Calculated properties

Q: What does GW (G0W0 from r2SCAN) give for InGa2AlO6 in C2/c (start: r²SCAN)?
A: The calculated E_gap is 4.65 eV.

Task: estimate the r2SCAN result for the Zn3Gd (132) surface in Pnma, No. 62.
Answer: E_vac − E_F 3.74 eV

Task: estimate the r2SCAN result for Hg11Cd12CoO24 in C2/m.
Answer: incompressibility 92 GPa

Q: What does RPBE give for the κ-Mo4Zr9B (10-10) surface (remark: on the first side of (10−10), N next to Zr, H to Mo and Zr)?
A: The dissociative chemisorption energy of NH3 with fragments on neighbouring sites at the RPBE level is -2.09 eV.

Q: What does r2SCAN give for the NiFe4 (001) surface in Fmmm, No. 69 (remark: on the Fe side of (001), next to Fe)?
A: The r2SCAN energy of H2 fragments coadsorbed on neighboring sites is -1.57 eV and the H2 dissociation TS energy (r2SCAN) is -0.33 eV.

Task: estimate the PET-MAD, on structures that it relaxed and DFT didn't result for the (001) surface of Mn5GeB2 in I4/mcm (remark: on (001), next to Mn).
Answer: activation energy for N2* dissociation (ML potential energies and geometries) 0.96 eV and MLIP transition-state energy for N2 dissociation on MLIP-relaxed structures -1.18 eV

Q: What does r2SCANh give for Ag4Ga3RhS8O32 in C2/m, No. 12?
A: The formation energy from the elements is -1.39 eV/atom.

Task: estimate the r2SCAN result for π-GdBO3 in C2/c, No. 15.
Answer: average volume per atom 11.3 Å³/atom
Experimentally, it has a volume of 11.34 Å³/atom (293 K, diffraction).